DFT results

## tetragonal ordered HgS$_{0.5}$Se$_{0.5}$ [P$\bar{4}$m2, tetragonal]
DFT-HSE06 results
volume: 28 Å³ per atom

## tetragonal MoTa$_{2}$NbC$_{4}$ [P4/mmm, tetragonal]
DFT-r2SCAN results
volume: 11 Å³ per atom

## hexagonal ZrWSi [P$\bar{6}$2m, hexagonal]
DFT (LDA) results
volume: 16 Å³ per atom

## CdMnSe2 [Pmm2]
DFT-r2SCAN results
remark: not the ground state
volume: 27 Å³ per atom

## TaAuCuZn [F-43m]
WC results
volume: 15 Å³ per atom

## tetragonal Rh$_{5}$Zn [P4/mmm, tetragonal], +0.8% biaxial strain parallel to (001)
DFT-HSE06 results
volume: 14 Å³ per atom

## cubic Rh [Fm$\bar{3}$m, cubic]
DFT (LDA) results
volume: 13 Å³ per atom
measured: volume 13.75 Å³/atom (diffraction)

## Zr3S2Se4 [R3], +1% uniaxial strain along [0001]
GFN1-xTB (tight binding) results
remark: doubtful: it relaxed to a cell whose proportions differ from the given one's by over 8%
volume: 24 Å³ per atom

## hexagonal Ba$_{2}$MgCl$_{6}$ [P$\bar{6}$2m, hexagonal]
PET-OMat-S (machine-learned potential) results
volume: 26 Å³ per atom

## chalcopyrite MgSiAs2 [I-42d]
B3PW91 results
volume: 24 Å³ per atom

## CuAu-type In$_{0.5}$Ga$_{0.5}$P
DFT-r2SCAN results
volume: 23 Å³ per atom

## CuS2 [Pnnm]
DFT-HSE06 results
volume: 17 Å³ per atom
measured: CuS2 (P21): volume 15.50 Å³/atom (293 K, diffraction)

## trigonal InGaAlN$_{3}$ [P3m1, trigonal], -3% biaxial strain parallel to (11$\bar{2}$0)
DFT-r2SCAN results
volume: 12 Å³ per atom

## cubic ScHfAl$_{4}$ [F$\bar{4}$3m, cubic]
vdW-DF-cx results
volume: 17 Å³ per atom

## orthorhombic Ta$_{3}$Ru$_{4}$Cu [Pmmm, orthorhombic], [001] axis strained uniaxially by +1.5%
DFT-HSE06 results
volume: 15 Å³ per atom

## trigonal MgBeZnSe$_{3}$ [P3m1, trigonal]
DFT-PBEsol results
volume: 22 Å³ per atom

## tetragonal CsAgSe [P4/nmm, tetragonal]
DFT (LDA) results
volume: 28 Å³ per atom

## rhombohedral GeTe
PET-MAD-S 1.6 (machine-learned potential) results
volume: 28 Å³ per atom
measured: GeTe (Fm-3m): volume 27.27 Å³/atom (diffraction)

## In3GaAlN5 [R3m]
PET-OMAD-S (machine-learned potential) results
volume: 14 Å³ per atom

## cubic WSe$_{3}$ [Im$\bar{3}$, cubic]
HISS results
volume: 22 Å³ per atom

## tetragonal AgCd$_{2}$AlTe$_{4}$ [I$\bar{4}$2m, tetragonal], +3% biaxial strain parallel to (001)
TM results
volume: 32 Å³ per atom

## rhombohedral ordered In$_{0.5}$Al$_{1.5}$O$_{3}$ [R$\bar{3}$, rhombohedral]
AM05 results
volume: 10 Å³ per atom

## trigonal V$_{4}$Cu$_{2}$CN [P$\bar{3}$m1, trigonal]
DFT-PBEsol results
volume: 11 Å³ per atom

## ScLiO2 [P63/mmc]
DFT-r2SCAN results
volume: 12 Å³ per atom

## cubic MnNi$_{2}$ [Fd$\bar{3}$m, cubic]
DFT-HSE06 results
remark: not the ground state
volume: 13 Å³ per atom

## tetragonal Ir$_{2}$RhPt [I$\bar{4}$m2, tetragonal]
DFT (LDA) results
volume: 14 Å³ per atom

## MgSi2 [R-3m]
PET-OMAD-S (machine-learned potential) results
volume: 19 Å³ per atom

## LaAuGa2 [R-3m], -1.5% biaxial strain in the (0001) plane
DFT-PBEsol results
volume: 21 Å³ per atom

## rhombohedral In$_{3}$GaSe$_{2}$S$_{2}$ [R3m, rhombohedral]
rev-vdW-DF2 results
volume: 27 Å³ per atom

## orthorhombic In$_{3}$AlAs$_{2}$Sb$_{2}$ [Pmm2, orthorhombic], [010] axis strained uniaxially by +2%
DFT-PBEsol results
volume: 30 Å³ per atom

## Pd2In [P-1]
DFT-r2SCAN results
volume: 16 Å³ per atom

## trigonal BaLaNi$_{2}$Bi$_{2}$ [P$\bar{3}$m1, trigonal]
DFT-r2SCAN results
volume: 27 Å³ per atom